First-principles data

Q: What does HSE06 give for CsF6In2K in R3 (+0.8% biaxial strain parallel to (10-10))?
A: The calculated smallest direct gap is 4.381 eV.

Q: What does LDA give for BiO6Pb2Sc in R-3 (+1.5% [0001] uniaxial strain, lateral dimensions fixed)?
A: The calculated smallest direct gap is 1.377 eV.

In the lab, unstrained Nb2O5 (orthorhombic, Pbam) shows a band gap of 3.5 eV.
Q: What does DD-r2SCANH give for R-Nb2O5 in C2/m (-1.5% biaxial strain in the (100) plane)?
A: The calculated smallest direct gap is 5.137 eV.

Q: What does sX-LDA give for BiAs2InSe2Te4 in Pm (-1.5% biaxial strain in the (001) plane)?
A: The calculated smallest direct gap is 0.252 eV.

Q: What does HSE06 give for CsKMgPb in Ama2?
A: The calculated smallest direct gap is 0.441 eV.

Q: What does HSE12s+SOC give for Hg2O7Zn5 in I-4m2?
A: The calculated smallest direct gap is 0.752 eV and the hole mass (harmonic mean over directions) is 0.818 m_e.

Task: estimate the HSE06 result for Al2PAs in R-3m.
Answer: calculated smallest direct gap 1.254 eV

Task: estimate the B1WC result for NaLi2AcSb2 in P-3m1.
Answer: calculated smallest direct gap 1.580 eV

Task: estimate the PBEsol result for Cd5Hg3S7Se in P3m1.
Answer: calculated smallest direct gap 0.173 eV

Task: estimate the HSE06 result for Pb5S5SeSn in Pm (+1% uniaxial strain parallel to [100]).
Answer: calculated smallest direct gap 0.692 eV

In experiments on unstrained CaCd2P2 (P-3m1), the band gap is 1.58 eV (powder, photoluminescence).
Task: estimate the PBE0@PBE result for CaCd2P2 in P-3m1 (-2% biaxial strain parallel to (0001)).
Answer: calculated smallest direct gap 2.339 eV

Task: estimate the GW (G0W0 from HSE06) result for Al3AuIn2Se8 in P-4 (fixed AgAl3In2Se8 cell).
Answer: calculated smallest direct gap 1.961 eV and median energy of the optical transitions 6.431 eV

Q: What does HSEsol give for CLi4SSr in P-6m2?
A: The calculated smallest direct gap is 1.634 eV.

Q: What does DD-RSH-CAM give for C8H9N3O2Se2 in P-1 (on the lattice of C8H9N3O2S2)?
A: The calculated smallest direct gap is 4.608 eV.

Task: estimate the HSE06 result for FIRb in I4/mmm.
Answer: calculated smallest direct gap 2.785 eV, shear modulus (Hill average) 5.05 GPa, Young's modulus (Hill average) 13.84 GPa, elastic constant C11 27.70 GPa, elastic constant C12 5.37 GPa and elastic constant C13 12.54 GPa

Q: What does HSE12 give for MgGa2GeN4 in Pmm2?
A: The calculated smallest direct gap is 2.750 eV.

Task: estimate the HSE06+D3(BJ) result for BaLa2Nb2O9 in I4/mmm.
Answer: calculated smallest direct gap 2.887 eV and median energy of the optical transitions 9.111 eV

Q: What does B3LYP give for Cs2AgCoCl6 in P-3m1?
A: The calculated smallest direct gap is 2.807 eV.

Task: estimate the M06-SX result for CH4N2S in P2_12_12 (under 0.5 GPa).
Answer: calculated smallest direct gap 5.191 eV

Q: What does DD-r2SCANH give for monoclinic InNbO4?
A: The calculated smallest direct gap is 5.510 eV.

Experiment gives Se2Zr (P-3m1) a smallest direct gap of 1.61 eV.
Q: What does HISS give for Se2Zr in R3m?
A: The calculated smallest direct gap is 1.854 eV.

Task: estimate the HSE06 result for BaSeSr3Te3 in Amm2 (-2% biaxial strain parallel to (010)).
Answer: calculated smallest direct gap 2.369 eV, hole mass (harmonic mean over directions) 0.415 m_e, energy relative to the unstrained cell 9.229 meV/atom and mean in-plane stress, positive in tension -2.066 GPa

Task: estimate the TASK result for O6RaSb2 in P-31m.
Answer: calculated smallest direct gap 4.663 eV

Task: estimate the revPBE0 result for As4BaO16SrZr2 in C2/m.
Answer: calculated smallest direct gap 6.321 eV

Q: What does evGW0@r2SCAN give for orthorhombic AgCNS in Pnnm (+2% [001] uniaxial strain, lateral dimensions fixed)?
A: The calculated smallest direct gap is 4.032 eV.

Task: estimate the HSE06@PBE result for HfO8Sn3 in P2.
Answer: calculated smallest direct gap 4.143 eV

Q: What does r2SCANh give for Ga2MgSSe3 in P1?
A: The calculated smallest direct gap is 3.166 eV.

Q: What does DD-r2SCANH give for BaPbHgO2I2 in Cm?
A: The calculated smallest direct gap is 4.126 eV.

Q: What does LDA (VWN) give for Ba3SSe2 in Immm?
A: The calculated smallest direct gap is 2.058 eV.

Task: estimate the DD-r2SCANH result for F6HfNa2 in P-31m.
Answer: calculated smallest direct gap 13.49 eV

Task: estimate the HSE06+D3 result for C24H16S2 in P21/c (at 0.5 GPa).
Answer: calculated smallest direct gap 2.576 eV and hole mass (harmonic mean over directions) 2.223 m_e

Task: estimate the optB86b-vdW result for C2H7N3O2 in P-1.
Answer: calculated smallest direct gap 3.709 eV